Computed values

crystal	space group	case	method	computed band gap [eV]	experiment
NbPtSi	Pnma	(110) surface, 8.2 Å thick film	DFT (r2SCAN)	0.00	-
ordered PbS0.5Se0.5	P4/nmm	(110) surface, 12.3 Å thick film	DFT (r2SCAN)	1.63	bulk PbS0.5Se0.5 (alloy, Fm-3m): band gap = 0.33 eV (300 K)
ordered Rb0.5K0.5PbSb	Cm	-	GW (G0W0@r²SCAN)	0.41	-
Ta2Nb2C3	-	(11-20) slab, thickness ≈ 8 Å, indices referred to the ordered cell	DFT (PBEsol)	0.00	-